DFT results

Crystal, Symmetry, System, measured, Theory, Remark, Result
Ag2SnPbI6, P4/m, -, -, PET-OMAD-S (machine-learned potential), -, cell volume per atom 40 Å³ per atom
SrHfCu8Ge2, Cmmm, -, -, PET-OMAD-S (machine-learned potential), -, enthalpy of formation -0.1 eV atom⁻¹
NiAs-type MgTe, -, at 3 GPa, -, MACE-MPA-0 (machine-learned potential), -, enthalpy referenced to the hexagonal wurtzite (WZ) structure -83.97 meV atom⁻¹
Li4TeSeO8, Amm2, +3% (001) biaxial strain, -, MACE-MPA-0+D3(BJ) (machine-learned potential), -, "strain energy 5.158 meV atom⁻¹; average in-plane normal stress (+ tensile, − compressive) 2.263 GPa"
K2TaNbO6, Amm2, -, KTa0.5Nb0.5O3 (alloy): band gap 3.6 eV, DFT (PBE), -, computed band gap 1.9 eV
LaHgAl3, I4mm, -, -, SevenNet-0 (machine-learned potential), -, Voigt–Reuss–Hill shear modulus 12.72 GPa; Young's modulus (Voigt–Reuss–Hill average) 36.08 GPa; elastic tensor component C11 85.55 GPa; elastic tensor component C12 62.35 GPa; elastic tensor component C13 66.04 GPa; elastic tensor component C33 104.1 GPa
CoPt3Cu3, Imm2, +1.5% (001) biaxial strain, -, DFT (PBEsol), -, a-axis lattice constant 2.704 Å; cell length b 3.739 Å; c 18.32 Å; ρ 14.97 g/cc; mean nearest-neighbor separation 2.490 Å; d_min(Co–first shell) 2.457 Å
Heusler MnFe2Al, -, +2.4% [110] uniaxial strain, -, DFT (PBEsol), not the ground state, cell volume per atom 11 Å³ per atom
klockmannite CuSe, P63/mmc, +1.5% biaxial strain in the (0001) plane, -, DFT (PBE), -, lattice strain perpendicular to the (0001) planes -0.582 %
alpha-NaCoO2, -, +3% [1-100] uniaxial strain, -, DFT (PBEsol), doubtful, average electronic part of the relative permittivity 8.523; n∞ (orientational average) 2.920
Ti2N2O, Cc, -1.2% (001) biaxial strain, -, PET-OMat-S (machine-learned potential), -, "strain energy 4.332 meV atom⁻¹; average in-plane normal stress (+ tensile, − compressive) -5.565 GPa"
Pb3Zr2SnO9, P4mm, -, -, rSCAN, -, computed lowest direct band-gap energy E_dir 3.046 eV
La2O2Se, P-3m1, -1% [0001] uniaxial strain, -, HSE06@PBE, -, computed band gap 3.7 eV
Nb3MoCrN5, P3m1, at 3 GPa, -, PET-MAD-S 1.6 (machine-learned potential), -, cell volume per atom 10 Å³ per atom
Ti5C2N3, I4/mmm, -, -, DFT (PBEsol), -, ρ 5.315 g/cc; mean nearest-neighbor separation 2.101 Å; a-axis lattice constant 3.000 Å; c 21.20 Å; mean bond length between the Ti site and its 6 nearest neighbours 2.121 Å
gamma-GeTe, Pnma, -, -, rev-vdW-DF2, -, energy relative to the rock-salt phase -2.25 meV atom⁻¹
In2O3, Fdd2, -, In2O3 (Ia-3): formation enthalpy -930.9 kJ/mol (298 K), MACE-MPA-0 (machine-learned potential), -, enthalpy of formation -1.6 eV atom⁻¹
RbNaPb2Cl6, P4/mmm, at 3 GPa, -, DFT-LDA, -, ΔV/V0 -8.642 %
SrAuSi3, I4mm, +2.25% (001) biaxial strain, -, PBE+D4, doubtful, strain energy 9.061 meV atom⁻¹
LiAgF2, R-3m, -, -, DFT (PBEsol), -, cell volume per atom 12 Å³ per atom
Ag2MgHfSe4, P-3m1, -, -, DFT (PBEsol), -, cell volume per atom 24 Å³ per atom
Ru3Pt, Imm2, -, -, DFT (PBEsol), -, cell volume per atom 14 Å³ per atom
HfTiN2, P4/mmm, at 4 GPa, -, PET-OMat-S (machine-learned potential), -, minimum optical phonon frequency ω_min at the Γ point (imaginary modes negative) 196.4 1/cm
ordered MoS0.5Se0.25Te1.25, P3m1, -, -, rev-vdW-DF2, -, enthalpy of formation -0.5 eV atom⁻¹
ordered Ta0.5Nb0.5As0.5P0.5, Imm2, -1.5% (001) biaxial strain, -, r2SCAN meta-GGA, -, cell volume per atom 16 Å³ per atom
ordered InP0.5Sb0.5, P-4m2, -, -, DFT (PBE), -, density of states N(E) averaged over approximately EF ± 0.2 eV 0.406 states/eV per atom
Na11Tl3Mn2O9, P3, -, -, PBE+U, -, largest single-site spin moment (m_max) 4.500 Bohr magnetons
AuSO3, P21/m, -, -, LDA+U, doubtful: the gap is so narrow that the bands may be inverted, conduction-band effective mass 0.51 m0
Zn3SeTe2, Cmc21, +3% (001) biaxial strain, -, SevenNet-l3i5 (machine-learned potential), -, "strain energy 13.86 meV atom⁻¹; average in-plane normal stress (+ tensile, − compressive) 2.552 GPa"
Li2Sr, Fd-3m, -, -, PET-OMat-S (machine-learned potential), -, compression modulus 13 GPa
B1-MoN, Fm-3m, -, MoN (P63mc): volume 10.01 Å³/atom (diffraction), DFT (PBE), -, cell volume per atom 10 Å³ per atom
MoTiS4, Cmmm, -, -, GFN1-xTB (tight binding), without LO-TO splitting, top zone-centre optical mode 355 1/cm